Calculated properties

## Hf<sub>2</sub>S<sub>6</sub>Ti [P-3m1, No. 164]
r2SCAN+D3(BJ) results
lattice parameter a: 3.557 Å
lattice parameter c: 17.39 Å

## C<sub>2</sub>SiTi [Cm, No. 8], N<sub>C</sub> (site 8 of 8), 1 in 24
r2SCAN results
lattice parameter a: 5.523 Å
b lattice parameter: 3.189 Å
lattice parameter c: 21.26 Å
average distance from the impurity site to the 4 nearest atoms: 1.979 Å
atomic volume change ΔΩ/Ω<sub>0</sub>: -0.352 %

## O<sub>6</sub>Pb<sub>2</sub>TiZr [Amm2, No. 38], N<sub>O</sub> (next to 2 Zr), 16.7% N
PBEsol results
lattice parameter a: 7.890 Å
b lattice parameter: 5.806 Å
lattice parameter c: 6.040 Å
average distance from the impurity site to the 2 nearest atoms: 2.134 Å
atomic volume change ΔΩ/Ω<sub>0</sub>: 1.766 %

## vulcanite CuTe [Pmmn, No. 59]
r2SCAN+D3(BJ) results
lattice parameter a: 3.236 Å
b lattice parameter: 3.961 Å
lattice parameter c: 7.013 Å
experiment: a = 3.154, b = 4.093, c = 6.962 Å (vulcanite, orthorhombic Pmmn, on the paper's own axes)